## A-type Nd$_2$O$_3$
hybrid DFT (HSE06) results
E$_f$: -3.44 eV/atom
expt.: formation enthalpy = -1808 kJ/mol (powder, 298 K, solution calorimetry)

## K$_2$PdSe$_2$ in Immm
r²SCAN+rVV10 results
net spin moment: 0.00 μB/atom